Relaxed structures from a DFT study of interstitial Ti in Cu2O (Pn-3m)

They can include metastable forms and reference structures, such as a clean host or a free molecule. Learned potentials proposed many of the starting structures, and made any amorphous part.

A periodic cell (Cu36O18Ti, charge +4), relaxed in r2SCAN:
55
Lattice="0 -4.2466 -8.4931 -8.4931 0 4.2466 -4.2466 8.4931 0" pbc="T T T"
O -3.246 0.944 -7.33
Cu -4.183 -2.157 -6.48
Cu -6.537 4.204 -6.413
Cu -2.098 -0.129 -6.335
Cu -4.491 1.879 -6.305
O -5.107 -0.971 -5.378
O -9.749 3.082 -5.368
O -1.073 -1.256 -5.269
O -5.527 3.087 -5.325
Cu -8.508 4.213 -4.551
Cu -6.348 -1.997 -4.482
Cu -2.32 -2.302 -4.33
Cu -4.434 4.158 -4.261
Cu -8.211 -4.074 -4.232
Cu -8.456 -0.047 -4.152
Cu -4.013 0.05 -4.244
Cu -10.756 2.08 -4.167
Cu -6.528 2.079 -4.142
O -2.96 1.233 -3.246
O -7.019 -3.085 -3.089
O -7.83 5.292 -3.115
O -7.472 0.999 -2.983
Cu -3.279 -1.454 -2.165
Cu -4.19 2.176 -2.207
Ti -9.539 5.339 -2.176
Cu -8.377 -2.217 -2.07
Cu -6.31 -0.132 -2.08
Cu -1.824 0.312 -2.092
Cu -8.573 2.216 -2.116
Cu -11.512 3.633 -2.058
Cu -6.5 4.321 -2.143
Cu -4.298 6.386 -2.111
O -9.574 3.611 -1.283
O -5.284 -1.48 -1.211
O -5.333 3.23 -1.202
O -5.136 7.622 -0.989
Cu -4.246 -0.236 -0.172
Cu -2.105 2.105 -0.058
Cu -6.394 2.173 -0.128
Cu -10.5 2.39 -0.115
Cu -8.483 -0.108 -0.03
Cu -4.271 4.217 -0.043
Cu -6.27 6.508 -0.005
Cu -8.428 4.209 0.135
Cu -10.699 6.354 0.153
O -3.254 0.972 0.868
O -7.441 1.093 0.94
O -11.835 5.201 1.074
O -7.347 5.405 1.05
Cu -6.459 -0.051 2.004
Cu -8.397 2.199 2.078
Cu -10.649 4.231 2.135
Cu -6.298 4.263 2.075
Cu -8.582 6.337 2.079
O -9.494 3.212 3.177

A periodic cell (Cu36O18Ti, charge +2), relaxed in r2SCAN with forces of up to 0.14 eV/Å left:
55
Lattice="0 -4.2466 -8.4931 -8.4931 0 4.2466 -4.2466 8.4931 0" pbc="T T T"
O -3.298 0.842 -7.298
Cu -4.21 -2.2 -6.503
Cu -6.529 4.151 -6.469
Cu -2.129 -0.196 -6.295
Cu -6.213 0.004 -6.269
Cu -4.423 1.919 -6.282
O -5.041 -1.051 -5.309
O -5.497 3.104 -5.33
O -1.12 -1.28 -5.182
Cu -8.867 3.872 -4.598
Cu -6.4 -1.979 -4.452
Cu -2.371 -2.365 -4.264
Cu -4.388 4.175 -4.298
Cu -8.105 -3.943 -4.186
Cu -8.507 -0.049 -4.159
Cu -3.957 -0.005 -4.193
Cu -10.864 1.954 -4.205
Cu -6.525 2.04 -4.219
O -7.945 4.981 -3.487
O -2.921 1.251 -3.276
O -3.425 5.261 -3.137
O -6.95 -3.025 -2.959
O -7.505 1.018 -3.029
Cu -4.172 2.2 -2.277
Cu -8.631 2.207 -2.154
Ti -9.248 5.318 -2.201
Cu -6.423 -0.158 -2.089
Cu -1.759 0.397 -2.097
Cu -11.315 3.601 -2.133
Cu -4.399 6.464 -2.078
Cu -8.346 -2.165 -1.979
Cu -3.126 -1.511 -2.031
Cu -6.377 4.814 -1.832
O -5.355 3.243 -1.321
O -5.376 -1.465 -1.224
O -9.402 3.655 -1.176
O -5.059 7.796 -0.919
Cu -4.316 -0.267 -0.177
Cu -6.385 2.222 -0.195
Cu -2.174 2.107 -0.059
Cu -10.452 2.453 -0.094
Cu -4.304 4.152 -0.075
Cu -8.522 -0.045 -0.041
Cu -8.138 4.295 0.094
Cu -10.838 6.368 0.068
Cu -6.137 6.557 0.072
O -3.293 0.92 0.847
O -7.471 1.201 0.891
O -7.179 5.437 1.208
Cu -6.56 -0.061 1.889
Cu -8.598 6.241 2.047
Cu -8.396 2.282 2.096
Cu -10.737 4.259 2.147
O -10.007 7.09 2.884
O -9.573 3.232 3.179

A periodic cell (Cu36O18Ti, charge +3, atomic moments summing to 0.9 μB), relaxed in r2SCAN with forces of up to 0.19 eV/Å left:
55
Lattice="0 -4.2466 -8.4931 -8.4931 0 4.2466 -4.2466 8.4931 0" pbc="T T T"
O -3.25 0.938 -7.331
Cu -4.181 -2.159 -6.479
Cu -6.544 4.201 -6.406
Cu -2.1 -0.131 -6.338
Cu -4.5 1.874 -6.308
O -5.1 -0.963 -5.392
O -9.755 3.072 -5.382
O -1.081 -1.25 -5.262
O -5.53 3.084 -5.322
Cu -8.506 4.201 -4.553
Cu -6.344 -1.989 -4.487
Cu -2.321 -2.306 -4.33
Cu -4.005 0.053 -4.251
Cu -8.199 -4.062 -4.231
Cu -10.762 2.077 -4.174
Cu -6.538 2.079 -4.15
Cu -4.437 4.154 -4.249
Cu -8.457 -0.05 -4.15
O -2.953 1.233 -3.244
O -7.031 -3.064 -3.085
O -7.818 5.28 -3.118
O -7.471 0.998 -2.987
Cu -3.274 -1.449 -2.167
Cu -4.184 2.173 -2.208
Ti -9.535 5.335 -2.176
Cu -6.297 -0.131 -2.103
Cu -1.812 0.318 -2.083
Cu -8.578 2.213 -2.134
Cu -11.523 3.632 -2.059
Cu -6.492 4.335 -2.126
Cu -4.313 6.39 -2.085
Cu -8.369 -2.217 -2.038
O -9.576 3.586 -1.289
O -5.286 -1.461 -1.212
O -5.328 3.222 -1.202
O -5.131 7.636 -0.966
Cu -4.231 -0.222 -0.191
Cu -2.103 2.112 -0.057
Cu -6.392 2.169 -0.129
Cu -10.5 2.38 -0.121
Cu -8.487 -0.106 -0.026
Cu -4.273 4.212 -0.042
Cu -6.269 6.507 0.003
Cu -8.415 4.192 0.117
Cu -10.703 6.346 0.146
O -3.248 0.974 0.868
O -7.442 1.094 0.939
O -11.853 5.21 1.093
O -7.351 5.397 1.055
Cu -6.462 -0.052 2
Cu -8.393 2.203 2.081
Cu -10.653 4.239 2.136
Cu -6.301 4.266 2.078
Cu -8.593 6.328 2.067
O -9.495 3.217 3.174

A periodic cell (Cu80O40Ti, charge +3, atomic moments summing to 0.9 μB), relaxed in r2SCAN with forces of up to 0.11 eV/Å left:
121
Lattice="4.2466 8.4931 8.4931 8.4931 -4.2466 8.4931 4.2466 8.4931 -8.4931" pbc="T T T"
Cu 5.497 7.793 -6.328
Cu 6.498 6.582 -4.353
Cu 6.289 10.768 -4.117
O 5.522 5.382 -3.3
O 5.198 9.542 -3.225
Cu 4.392 6.361 -2.203
Cu 8.58 6.451 -2.248
Cu 6.38 8.531 -2.228
Cu 8.496 10.636 -2.207
Cu 2.223 4.296 -2.064
Cu 6.454 4.257 -2.147
O 7.55 7.551 -1.198
O 7.345 11.646 -1.181
O 3.384 3.281 -1.051
Cu 2.087 2.191 -0.258
Cu 6.495 6.504 -0.112
Cu 8.383 12.69 -0.07
Cu 0.179 0.123 0.018
Cu 8.499 4.223 -0.006
Cu 4.445 4.347 0.03
Cu 10.696 6.404 -0.002
Cu 4.277 8.486 -0.031
Cu 8.571 8.554 -0.034
Cu 6.309 10.622 -0.049
Cu 10.59 10.656 0.003
O 9.58 5.345 1
O 5.485 5.494 1.049
O 5.294 9.567 1.066
O 9.588 9.573 1.112
O 9.405 13.693 1.088
O 1.405 1.089 1.166
O 4.996 1.068 1.209
Ti 3.18 1.107 2.068
Cu 8.507 2.154 2.068
Cu 5.137 2.894 2.116
Cu 2.284 4.173 2.062
Cu 10.593 4.257 2.086
Cu 6.693 4.581 2.127
Cu 8.554 6.432 2.101
Cu 4.31 6.457 2.103
Cu 6.381 8.518 2.123
Cu 10.647 8.459 2.131
Cu 10.584 12.702 2.113
Cu 12.856 6.297 2.15
Cu 8.513 10.646 2.163
Cu 8.188 14.594 2.165
O 3.168 -0.685 2.966
O 3.251 2.859 2.994
O 11.711 7.343 3.15
O 11.525 3.11 3.196
O 7.554 3.295 3.17
O 7.422 7.421 3.186
O 11.715 11.706 3.168
O 7.457 11.751 3.203
Cu 6.468 2.224 4.229
Cu 4.177 4.082 4.153
Cu 12.627 4.181 4.238
Cu 6.288 6.377 4.22
Cu 8.489 8.499 4.221
Cu 12.746 8.451 4.201
Cu 10.657 10.647 4.245
Cu 6.391 10.668 4.235
Cu 8.591 12.798 4.238
Cu 12.789 12.761 4.227
Cu 8.484 0.024 4.277
Cu 10.511 2.093 4.343
Cu 8.546 4.311 4.342
Cu 10.63 6.359 4.279
Cu 4.32 -0.082 4.372
O 5.134 5.294 5.193
O 5.414 1.122 5.28
O 9.585 9.547 5.265
O 5.302 9.601 5.271
O 13.714 9.597 5.272
O 13.889 13.791 5.284
O 9.504 1.023 5.441
O 9.574 5.376 5.428
Cu 6.241 4.298 6.298
Cu 4.177 6.385 6.344
Cu 14.801 8.485 6.253
Cu 8.576 -2.082 6.423
Cu 6.469 0.085 6.398
Cu 8.432 2.171 6.412
Cu 10.639 4.228 6.409
Cu 12.622 6.312 6.39
Cu 8.374 6.364 6.418
Cu 6.295 8.525 6.384
Cu 10.545 8.505 6.439
Cu 8.595 10.635 6.367
Cu 12.655 10.604 6.404
Cu 14.941 12.773 6.414
O 11.772 3.13 7.37
O 7.322 3.272 7.392
O 7.522 -0.998 7.472
O 7.263 7.398 7.47
O 11.587 7.399 7.475
O 11.594 11.623 7.527
O 16.019 11.758 7.523
Cu 8.575 8.467 8.271
Cu 8.632 0.015 8.534
Cu 10.723 2.117 8.501
Cu 8.387 4.277 8.505
Cu 6.185 6.342 8.547
Cu 10.498 6.376 8.547
Cu 12.656 8.489 8.501
Cu 10.453 10.512 8.514
Cu 14.868 10.666 8.484
O 13.781 9.554 9.496
O 9.684 1.077 9.614
O 9.446 5.303 9.615
Cu 8.559 2.134 10.63
Cu 10.571 4.249 10.634
Cu 12.73 6.405 10.609
Cu 8.383 6.479 10.553
Cu 14.821 8.476 10.592
Cu 10.534 8.568 10.646
O 11.673 7.515 11.64
O 11.668 3.181 11.669
Cu 10.59 2.128 12.723
Cu 12.734 4.261 12.719
Cu 10.63 6.419 12.695

A periodic cell (Cu36O18Ti, charge +3, atomic moments summing to 0.9 μB), relaxed in r2SCAN with forces of up to 0.15 eV/Å left:
55
Lattice="0 -4.2466 -8.4931 -8.4931 0 4.2466 -4.2466 8.4931 0" pbc="T T T"
O -3.304 1.083 -7.612
Cu -4.4 2.227 -6.644
Cu -2.235 0.045 -6.513
Cu -6.54 4.379 -6.444
Cu -4.474 -2.052 -6.34
Cu -6.478 0.014 -6.311
O -5.39 3.319 -5.479
O -9.618 3.305 -5.373
O -5.424 -0.999 -5.17
O -1.065 -0.647 -5.171
Cu -3.366 2.462 -4.516
Cu -4.433 4.53 -4.402
Cu -10.649 2.192 -4.31
Cu -6.255 2.152 -4.304
Cu -8.458 4.234 -4.277
Cu -1.973 -2.01 -4.216
Cu -4.155 -0.033 -4.209
Cu -12.66 4.297 -4.154
Cu -6.459 -2.141 -4.123
Cu -8.405 0.061 -4.136
O -2.818 0.977 -3.288
O -7.208 5.196 -3.305
O -7.22 1.071 -3.145
O -7.446 -3.176 -2.929
Cu -8.376 2.236 -2.24
Cu -6.271 4.045 -2.198
Cu -8.251 6.242 -2.212
Cu -6.218 -0.122 -2.118
Cu -4.046 1.91 -2.122
Cu -4.122 6.311 -2.131
Cu -8.524 -1.907 -2.017
Cu -2.097 -0.172 -1.951
Cu -10.67 4.046 -1.962
O -5.12 -1.27 -1.138
O -5.266 2.913 -1.13
O -9.601 2.868 -0.903
O -5.141 7.334 -0.95
Cu -6.48 1.991 -0.074
Cu -4.299 4.133 -0.126
Cu -10.343 6.074 -0.062
Cu -7.641 -0.724 0.018
Cu -4.245 -0.057 -0.042
Ti -9.54 1.132 0.024
Cu -6.34 6.28 0.009
Cu -2.231 2.23 0.107
Cu -8.572 4.092 0.096
O -7.773 1.079 0.95
O -3.418 1.176 1.038
O -11.62 5.222 0.984
O -7.518 5.284 1.04
Cu -8.557 6.436 2.072
Cu -6.581 0.12 2.16
Cu -10.616 4.209 2.171
Cu -8.445 2.157 2.389
O -9.567 3.271 3.373

A periodic cell (Cu36O18Ti, charge +3, atomic moments summing to 0.9 μB), relaxed in r2SCAN with forces of up to 0.14 eV/Å left:
55
Lattice="0 -4.2466 -8.4931 -8.4931 0 4.2466 -4.2466 8.4931 0" pbc="T T T"
O -3.227 1.001 -7.331
Cu -4.323 -2.353 -6.617
Cu -6.558 4.053 -6.569
Cu -6.342 -0.076 -6.316
Cu -2.057 0.035 -6.265
Cu -4.324 2.089 -6.338
O -5.13 -1.161 -5.391
O -9.76 3.153 -5.358
O -5.398 3.224 -5.37
Cu -8.494 4.162 -4.466
Cu -6.25 -2.153 -4.281
Cu -1.948 -2.089 -4.335
Cu -4.277 4.233 -4.277
Cu -4.049 -0.16 -4.227
Cu -10.758 2.123 -4.196
Cu -6.298 2.137 -4.174
Cu -2.315 2.111 -4.105
Cu -8.484 0.177 -4.043
O -7.248 5.124 -3.5
O -7.407 -3.176 -3.239
O -7.263 1.09 -3.002
Cu -1.03 0.307 -2.894
O -3.115 0.84 -2.856
Cu -8.4 6.047 -2.387
Cu -4.248 2.253 -2.171
Cu -6.338 4.163 -2.201
Cu -4.392 6.469 -2.193
Cu -8.313 -2.029 -2.097
Cu -6.098 -0.08 -2.116
Cu -10.615 4.259 -2.117
Cu -8.467 2.104 -1.997
O -4.709 -1.102 -1.213
Ti -3.07 -0.101 -1.151
O -5.59 7.511 -1.07
O -9.34 -0.927 -1.003
O -9.69 3.107 -1
O -5.397 3.145 -0.979
Cu -7.671 -0.257 -0.198
Cu -10.425 6.228 -0.205
Cu -0.101 -0.002 0.035
Cu -8.609 4.208 0.042
Cu -6.584 2.177 0.124
Cu -2.285 2.262 0.077
Cu -4.339 4.217 0.098
Cu -6.276 6.152 0.081
Cu -5.312 0.021 0.41
O -3.315 0.768 0.609
O -11.747 5.418 0.971
O -7.492 5.22 1.139
O -7.777 1.287 1.309
Cu -8.643 6.338 2.084
Cu -10.782 4.414 2.179
Cu -6.699 0.095 2.314
Cu -8.663 2.498 2.382
O -9.755 3.528 3.45

A periodic cell (Cu36O18Ti, charge +4), relaxed in HSE06:
55
Lattice="0 -4.2466 -8.4931 -8.4931 0 4.2466 -4.2466 8.4931 0" pbc="T T T"
O -3.245 0.97 -7.339
Cu -4.193 -2.148 -6.477
Cu -6.295 0.026 -6.413
Cu -6.502 4.204 -6.419
Cu -2.102 -0.108 -6.339
Cu -4.488 1.889 -6.316
O -5.104 -0.961 -5.377
O -9.755 3.073 -5.4
O -1.082 -1.249 -5.283
O -5.489 3.105 -5.319
Cu -8.549 4.176 -4.521
Cu -6.298 -1.991 -4.448
Cu -2.321 -2.294 -4.322
Cu -8.222 -4.067 -4.245
Cu -8.467 -0.032 -4.163
Cu -4.035 0.074 -4.248
Cu -10.747 2.058 -4.205
Cu -6.492 2.073 -4.154
Cu -4.431 4.164 -4.229
O -2.974 1.22 -3.241
O -6.984 -3.103 -3.077
O -7.874 5.286 -3.106
O -7.465 1.005 -3.007
Cu -3.302 -1.447 -2.155
Cu -4.194 2.156 -2.188
Ti -9.539 5.33 -2.173
Cu -8.37 -2.195 -2.082
Cu -6.314 -0.141 -2.099
Cu -1.835 0.304 -2.111
Cu -8.563 2.229 -2.138
Cu -11.505 3.621 -2.058
Cu -6.512 4.302 -2.144
Cu -4.313 6.382 -2.108
O -9.564 3.643 -1.278
O -5.283 -1.521 -1.223
O -5.338 3.221 -1.191
O -5.157 7.628 -1.011
Cu -4.293 -0.225 -0.13
Cu -8.504 -0.083 -0.061
Cu -6.383 2.148 -0.125
Cu -10.488 2.382 -0.094
Cu -2.109 2.099 -0.036
Cu -4.274 4.215 -0.035
Cu -6.252 6.514 -0.003
Cu -8.4 4.264 0.108
Cu -10.71 6.31 0.138
O -3.258 0.965 0.899
O -7.454 1.091 0.935
O -11.833 5.193 1.099
O -7.324 5.421 1.052
Cu -6.455 -0.041 1.99
Cu -8.408 2.199 2.07
Cu -8.562 6.335 2.083
Cu -10.648 4.21 2.152
O -9.489 3.192 3.187

A periodic cell (Cu36O18Ti, charge +3, net moment 1 μB), relaxed in HSE06 with forces of up to 0.12 eV/Å left:
55
Lattice="0 -4.2466 -8.4931 -8.4931 0 4.2466 -4.2466 8.4931 0" pbc="T T T"
O -3.244 0.981 -7.351
Cu -4.207 -2.15 -6.466
Cu -6.486 4.206 -6.422
Cu -2.117 -0.105 -6.345
Cu -4.502 1.87 -6.319
O -5.144 -0.982 -5.369
O -9.715 3.084 -5.388
O -1.091 -1.223 -5.278
O -5.469 3.111 -5.319
Cu -8.508 4.18 -4.494
Cu -6.343 -2.014 -4.431
Cu -2.298 -2.274 -4.305
Cu -4.066 0.058 -4.252
Cu -8.253 -4.076 -4.24
Cu -8.478 -0.024 -4.181
Cu -10.732 2.063 -4.219
Cu -6.476 2.068 -4.171
Cu -4.417 4.181 -4.227
O -2.989 1.195 -3.244
O -7.082 -3.119 -3.071
O -7.768 5.297 -3.112
O -7.458 1.003 -3.034
Cu -4.186 2.158 -2.193
Ti -9.537 5.322 -2.168
Cu -8.392 -2.179 -2.072
Cu -3.305 -1.445 -2.142
Cu -6.314 -0.126 -2.113
Cu -1.83 0.312 -2.105
Cu -8.554 2.204 -2.149
Cu -11.511 3.611 -2.057
Cu -6.488 4.284 -2.14
Cu -4.297 6.399 -2.107
O -9.583 3.535 -1.278
O -5.255 -1.42 -1.225
O -5.324 3.21 -1.182
O -5.173 7.616 -1.004
Cu -4.283 -0.193 -0.118
Cu -6.375 2.143 -0.112
Cu -10.504 2.345 -0.097
Cu -8.505 -0.068 -0.05
Cu -2.118 2.117 -0.042
Cu -4.266 4.216 -0.038
Cu -6.262 6.493 0.009
Cu -8.422 4.217 0.088
Cu -10.687 6.359 0.116
O -3.247 0.981 0.908
O -7.447 1.09 0.953
O -7.345 5.383 1.037
O -11.817 5.235 1.078
Cu -6.432 -0.027 2.016
Cu -8.415 2.2 2.074
Cu -10.65 4.236 2.131
Cu -6.318 4.253 2.081
Cu -8.554 6.325 2.078
O -9.507 3.205 3.173

A periodic cell (Cu36O18Ti, charge +2), relaxed in HSE06:
55
Lattice="0 -4.2466 -8.4931 -8.4931 0 4.2466 -4.2466 8.4931 0" pbc="T T T"
O -3.263 0.909 -7.283
Cu -4.234 -2.221 -6.511
Cu -6.495 4.196 -6.466
Cu -2.141 -0.169 -6.281
Cu -6.187 0.003 -6.264
Cu -4.395 1.951 -6.261
O -5.048 -1.065 -5.309
O -5.439 3.162 -5.334
O -1.162 -1.276 -5.178
Cu -9.062 3.918 -4.645
Cu -6.337 -1.965 -4.361
Cu -2.422 -2.364 -4.266
Cu -10.864 1.93 -4.283
Cu -8.183 -3.953 -4.165
Cu -8.503 0.005 -4.165
Cu -3.996 0.018 -4.204
Cu -6.439 2.107 -4.191
Cu -4.389 4.201 -4.247
O -8.109 5.036 -3.592
O -2.922 1.234 -3.289
O -7.465 1.067 -3.065
O -7.034 -3.012 -2.973
Cu -4.151 2.155 -2.244
Cu -11.251 3.603 -2.162
Ti -9.244 5.318 -2.226
Cu -6.411 -0.143 -2.135
Cu -1.807 0.35 -2.11
Cu -8.473 2.307 -2.14
Cu -4.368 6.442 -2.084
Cu -8.423 -2.14 -2.019
Cu -3.075 -1.634 -1.896
Cu -6.363 4.674 -1.821
O -5.406 -1.469 -1.254
O -5.282 3.194 -1.231
O -9.385 3.69 -1.202
O -5.086 7.76 -0.95
Cu -4.386 -0.245 -0.188
Cu -6.368 2.175 -0.169
Cu -8.586 -0.024 -0.065
Cu -10.388 2.437 -0.073
Cu -2.167 2.082 -0.034
Cu -4.266 4.15 -0.006
Cu -10.804 6.282 0.039
Cu -8.161 4.381 0.094
Cu -6.05 6.546 0.153
O -3.315 0.897 0.843
O -7.527 1.199 0.87
O -11.875 5.237 1.131
O -7.139 5.442 1.234
Cu -6.598 -0.071 1.83
Cu -8.572 6.245 2.04
Cu -8.451 2.279 2.058
Cu -10.691 4.224 2.159
O -10.042 7.056 2.79
O -9.547 3.21 3.22

A periodic cell (Cu36O18Ti, charge +4), relaxed in DD-RSH-CAM:
55
Lattice="0 -4.2466 -8.4931 -8.4931 0 4.2466 -4.2466 8.4931 0" pbc="T T T"
O -3.25 0.992 -7.344
Cu -4.186 -2.141 -6.478
Cu -6.283 0.033 -6.409
Cu -6.478 4.204 -6.418
Cu -2.107 -0.09 -6.344
Cu -4.495 1.889 -6.314
O -5.088 -0.955 -5.381
O -9.77 3.065 -5.42
O -1.081 -1.232 -5.297
O -5.472 3.115 -5.309
Cu -8.564 4.16 -4.526
Cu -6.279 -1.978 -4.446
Cu -8.215 -4.071 -4.263
Cu -2.326 -2.287 -4.332
Cu -4.036 0.086 -4.255
Cu -8.472 -0.029 -4.174
Cu -10.752 2.051 -4.227
Cu -6.484 2.071 -4.16
Cu -4.432 4.165 -4.21
O -2.985 1.212 -3.229
O -6.949 -3.11 -3.07
O -7.909 5.284 -3.096
O -7.468 1.007 -3.026
Cu -4.198 2.148 -2.17
Ti -9.538 5.328 -2.175
Cu -8.361 -2.179 -2.094
Cu -3.296 -1.43 -2.148
Cu -6.321 -0.147 -2.109
Cu -1.837 0.306 -2.117
Cu -8.564 2.239 -2.149
Cu -11.52 3.605 -2.052
Cu -6.523 4.287 -2.143
Cu -4.319 6.373 -2.111
O -9.56 3.678 -1.278
O -5.286 -1.555 -1.23
O -5.344 3.212 -1.179
O -5.172 7.623 -1.029
Cu -4.308 -0.23 -0.101
Cu -8.514 -0.067 -0.077
Cu -6.381 2.133 -0.128
Cu -10.481 2.387 -0.074
Cu -2.104 2.091 -0.025
Cu -4.277 4.211 -0.028
Cu -6.244 6.523 0.005
Cu -8.38 4.282 0.113
Cu -10.725 6.294 0.143
O -3.248 0.962 0.92
O -7.458 1.089 0.93
O -11.838 5.175 1.112
O -7.308 5.438 1.062
Cu -6.464 -0.039 1.984
Cu -8.409 2.194 2.063
Cu -8.557 6.335 2.084
Cu -10.65 4.193 2.163
O -9.482 3.175 3.189

A periodic cell (Cu36O18Ti, charge +3, net moment 1 μB), relaxed in DD-RSH-CAM:
55
Lattice="0 -4.2466 -8.4931 -8.4931 0 4.2466 -4.2466 8.4931 0" pbc="T T T"
O -3.265 0.994 -7.404
Cu -4.223 -2.159 -6.468
Cu -2.146 -0.087 -6.382
Cu -6.46 4.201 -6.384
Cu -4.477 1.898 -6.332
O -5.144 -0.978 -5.387
O -9.687 3.072 -5.418
O -1.109 -1.193 -5.304
O -5.445 3.089 -5.285
Cu -6.366 -2.011 -4.457
Cu -8.491 4.16 -4.484
Cu -2.283 -2.208 -4.26
Cu -4.06 0.054 -4.284
Cu -10.713 2.052 -4.261
Cu -8.2 -4.111 -4.216
Cu -8.553 -0.024 -4.179
Cu -6.491 2.054 -4.161
Cu -4.402 4.172 -4.212
O -3.02 1.17 -3.225
O -7.755 5.311 -3.12
O -7.064 -3.101 -3.046
O -7.515 0.992 -3.048
Cu -4.207 2.12 -2.185
Cu -8.557 2.216 -2.151
Cu -6.483 4.258 -2.159
Ti -9.516 5.323 -2.208
Cu -8.393 -2.174 -2.062
Cu -3.358 -1.394 -2.089
Cu -6.375 -0.13 -2.104
Cu -1.818 0.299 -2.13
Cu -4.273 6.409 -2.102
Cu -11.46 3.606 -2.005
O -5.271 -1.439 -1.26
O -9.522 3.583 -1.291
O -5.342 3.164 -1.182
O -5.142 7.638 -1.012
Cu -4.364 -0.174 -0.071
Cu -8.537 -0.04 -0.06
Cu -6.391 2.109 -0.105
Cu -10.452 2.322 -0.062
Cu -4.286 4.199 -0.061
Cu -2.153 2.105 -0.015
Cu -6.217 6.522 0.011
Cu -8.343 4.236 0.071
Cu -10.7 6.351 0.092
O -3.254 0.955 0.956
O -7.468 1.08 0.974
O -7.297 5.425 1.04
O -11.816 5.233 1.088
Cu -6.425 -0.028 2.019
Cu -8.44 2.197 2.072
Cu -10.665 4.228 2.143
Cu -6.284 4.267 2.053
Cu -8.524 6.33 2.059
O -9.539 3.177 3.168
